Calculated properties

Ba3GeO (space group Pnma, no. 62) | hybrid DFT (HSE06) | calculated bandgap energy 0.59 eV [observed: optical gap 0.58 eV (at an unstated temperature, by diffuse reflectance, on a polycrystal)]
Ga2TeS4 (space group I4/m) | r2SCAN+rVV10 | elastic shear modulus 26.2 GPa | E 60.2 GPa | Poisson coefficient 0.15 | density ρ 4.07 g/cm3 | bulk modulus B 26.3 GPa | universal anisotropy factor AU 0.66
CsNa2Hg2F7 (space group I4/mmm, no. 139) | DFT (r2SCAN) | in-plane (ab) electron effective mass 0.44 m0 | me*[001] 0.58 m0
RbRh3S5 (space group C2/m, no. 12) | DFT (r2SCAN) | mean Bader basin volume V_Bader of Rb 26.5 Å³ | mean Bader basin volume V_Bader of Rh 14.1 Å³ | mean Bader basin volume V_Bader of S 21.1 Å³
YPd2Al2 (space group I4/mmm) | DFT (r2SCAN) | Im ε_inter at ħω = 3 eV 6.5 | Im ε_inter at ħω = 5 eV 6.8
CsAlP2SeS6 (space group C2, no. 5) | r2SCAN+rVV10 | formation energy relative to the convex hull 0.0 meV/atom | cohesion energy 3.73 eV/atom | density ρ 2.89 g/cm3
Zr6RhAu (space group Pm-3, no. 200) | DFT (r2SCAN) | average Zr Bader charge 0.77 e | average Rh Bader charge -2.31 e | average Au Bader charge -2.33 e
Ba3SrAu4 (space group Im-3m, no. 229) | DFT (r2SCAN) | plasma energy ħω_p 5.13 eV | rms Fermi velocity ⟨v_F²⟩^(1/2) 6.39 ×10⁵ m/s | product of resistivity and mean free path 12.4 ×10⁻¹⁶ Ω m²
Nb12Al3Sb (space group Pmmm, no. 47) | DFT (r2SCAN) | E_f -0.26 eV/atom
Sc4BiP3 (space group P63/mmc, no. 194) | DFT (r2SCAN) | elastic shear modulus 51.9 GPa | E 131 GPa | Poisson coefficient 0.26 | density ρ 4.86 g/cm3 | bulk modulus B 91.3 GPa | universal anisotropy factor AU 0.36
NiRhP (space group P-62m, no. 189) | hybrid DFT (HSE06) | calculated bandgap energy 0.00 eV
Rb2Rh2US6 (space group C2/m, no. 12) | DFT (r2SCAN) | electron effective mass along a direction 7° from [100] 0.91 m0 | electron effective mass along b 1.3 m0 | electron effective mass in a direction tilted 7 degrees from the perpendicular to the ab plane 3.6 m0
MgGaAl (space group Pnma) | DFT (r2SCAN) | mean Bader basin volume V_Bader of Mg 6.9 Å³ | mean Bader basin volume V_Bader of Ga 34.3 Å³ | mean Bader basin volume V_Bader of Al 13.6 Å³
Li3Ho2YTe6 (space group C2/m) | hybrid DFT (HSE06) (remark: 4f levels left out) | calculated smallest direct band-gap energy Eg,dir 2.24 eV | calculated band gap in the presence of spin-orbit coupling 1.28 eV | calculated minimum vertical band gap in the presence of SOC 2.12 eV
Sc5BTe4 (space group I4/m, no. 87) | DFT (r2SCAN) | mean atomic volume 23.8 Å^3/atom
Sc4TcTl3 (space group P4/mmm, no. 123) | DFT (r2SCAN) | real relative permittivity (n² − k²) at 633 nm 5.4 | optical dielectric constant (imaginary part, 633 nm) 22
In2SnBi3 (space group P21/m, no. 11) | r2SCAN+rVV10 | minimum In–Sn interatomic distance 3.01 Å | minimum In–Bi interatomic distance 3.11 Å | minimum Sn–Bi interatomic distance 3.12 Å
Ca2Rh (space group C2/m, no. 12) | DFT (r2SCAN) | reflectivity for light of wavelength 450 nm 46 % | reflectivity for light of wavelength 550 nm 48 % | reflectivity for light of wavelength 633 nm 52 % | reflectivity for light of wavelength 650 nm 52 %
La2Sb (space group P4/nmm, no. 129) | r2SCAN+rVV10 | net magnetic moment μ 0.23 μ_B/atom
Ca6N3HI2 (space group P-3m1, no. 164) | DFT (r2SCAN) | formation energy relative to the convex hull 18 meV/atom | cohesion energy 3.86 eV/atom | density ρ 3.63 g/cm3 | formation energy with SOC -1.213 eV/atom
ScMgPd2 (space group P4/mmm, no. 123) | DFT (r2SCAN) | (ρλ)_max (worst transport axis) 11.1 ×10⁻¹⁶ Ω m²
CaCoNi (space group Imma, no. 74) | DFT (r2SCAN) | mean Bader basin volume V_Bader of Ca 12.6 Å³ | mean Bader basin volume V_Bader of Ni 17.4 Å³ | mean Bader basin volume V_Bader of Co 16.7 Å³
FeCl6 (space group P-1, no. 2) | r2SCAN+U+rVV10 | mean atomic volume 24.6 Å^3/atom
RbH2I (space group Pmmn, no. 59) | r2SCAN with spin–orbit coupling | valence-band spin splitting 0.00 meV | valence-band spin-splitting constant 0.00 eV Å | SOC-induced conduction-band spin splitting 0.00 meV | spin-splitting strength α in the conduction band 0.00 eV Å
LaRhZnGe2 (space group I-4m2, no. 119) | DFT (r2SCAN) (remark: metallic, and in good metals electrons carry most of the heat) | electronic thermal conductivity κe at 300 K estimated using the Wiedemann-Franz law 13 W/(m K) | bulk-to-shear modulus ratio 2.45 | longitudinal wave velocity 4.58 km s⁻¹ | shear sound velocity 2.35 km s⁻¹ | mean sound speed 2.64 km s⁻¹ | Debye temperature TD 294 K | κL,min 0.73 W/(m K)
NiSiAsO (space group P4/nmm) | DFT (r2SCAN) | Im ε_inter at ħω = 3 eV 13 | Im ε_inter at ħω = 5 eV 5.5
Y2Co2Zn3 (space group C2/m, no. 12) | DFT (r2SCAN) | Vzz at the Y nucleus 4.77 ×10²¹ V/m² | ηQ(Y) 0.42 | Vzz at the Co nucleus 3.58 ×10²¹ V/m² | ηQ(Co) 0.53 | abs(CQ) for Co 36.3 MHz | highest ν_NQR(Co) 7.56 MHz
TaMn2Co3 (space group Cmmm, no. 65) | DFT (r2SCAN) | μ_Ta -0.26 μ_B
PdPtZn (space group Cm, no. 8) | DFT (r2SCAN) | E_f -0.45 eV/atom
Ce2CmO6 (space group P-3m1, no. 164) | DFT (r2SCAN) | E_f -3.48 eV/atom
YMn4B (space group P6/mmm) | DFT (r2SCAN) | net magnetization 0.65 T | spin polarization at the Fermi level -53 %
GdCCl (space group C2/m, no. 12) | r2SCAN+rVV10 | N_5d(EF) of Gd in states/(eV·Gd atom) 0.44 | N_4f(EF) of Gd in states/(eV·Gd atom) 0.063 | N_2p(EF) of C in states/(eV·C atom) 0.20 | N_3p(EF) of Cl in states/(eV·Cl atom) 0.031